Cd3ZnSSe3 (R3m) was studied in GGA-PBE, where its calculated minimum direct band gap equals 0.702 eV. Within GGA-PBE, a 2D sheet of magnesium diiodide is found to have a calculated minimum direct band gap of 3.983 eV. Within GW (G0W0@PBE), C2 Si1 Ti1 (P6_3mc) is found to have a calculated minimum direct band gap of 1.734 eV. Within HSE06@PBE, bismuth tellurium chloride (P6_3mc) (+2% biaxial strain in the (0001) plane) is found to have a calculated minimum direct band gap of 1.530 eV. Experimentally, BiTeCl (P63mc) has a band gap of 0.77 eV (an absorption edge that doping may raise slightly, at 5 K, by infrared transmission, on thin flakes).